Calculated properties

Within PBE+U, Sr3PbTi2O9 [P4/mmm] is found to have a volume per atom of 13.6 Å3/atom.
tetragonal ScSi₂TaO₈ [#119] (-1% uniaxial strain along [001]) was studied in MACE-MPA-0+D3(BJ) (machine-learned potential), where its volume per atom equals 10.5 Å3/atom.
Within PET-OMAD-S (machine-learned potential), trigonal GaNbC₂ [#156] is found to have a volume per atom of 13.4 Å3/atom.
Within MACE-MPA-0+D3(BJ) (machine-learned potential), trigonal Sn₂SSe₃ [#164] (+1.5% biaxial strain in the (0001) plane) is found to have a volume per atom of 25.5 Å3/atom.
4H-SiC [#186] (-1.5% biaxial strain in the (0001) plane) was studied in Vashishta (force field), where its volume per atom equals 10.1 Å3/atom. As measured, unstrained SiC (R3m) has a volume of 10.33 Å³/atom (diffraction).
tetragonal In₃Ga₂P₅ [#119] (+2.4% uniaxial strain along [100]) was studied in LDA, where its volume per atom equals 23.2 Å3/atom.
monoclinic Hf₂Ta₃WC₆ [#8] (+1% biaxial strain in the (001) plane) was studied in SevenNet-0 (machine-learned potential), where its volume per atom equals 11.6 Å3/atom.
Within LDA, monoclinic Ga₂Al₂N₃As [#8] (+2% biaxial strain in the (010) plane) is found to have a volume per atom of 13.4 Å3/atom.
orthorhombic TiVO₄ [#65] was studied in CHGNet 0.3.0 (machine-learned potential), where its volume per atom equals 10.5 Å3/atom.
tetragonal ScCd₂NbO₆ [#123] was studied in PET-OMat-S (machine-learned potential), where its volume per atom equals 13.3 Å3/atom.
CuGeO2 [Cmc21] was studied in SevenNet-l3i5 (machine-learned potential), where its volume per atom equals 12.3 Å3/atom.
La2MoSbSe2 [P-4m2] (at 1 GPa) was studied in PBE, where its volume per atom equals 26.2 Å3/atom.
Within PBE, trigonal HfZrGeO₆ [#156] is found to have a volume per atom of 10.5 Å3/atom.
alpha-BeI2 [Ibam] (-0.8% uniaxial strain along [001]) was studied in PBE+D3(BJ), where its volume per atom equals 33.2 Å3/atom. When unstrained BeI2 (Ibam) is measured, the volume is 34.29 Å³/atom (diffraction).
trigonal Al₂NP [#156] (-4.5% biaxial strain in the (0001) plane) was studied in r2SCAN, where its volume per atom equals 13.9 Å3/atom.
Within LDA, rhombohedral NaYAsBr [#160] (at 4 GPa) is found to have a volume per atom of 23.0 Å3/atom.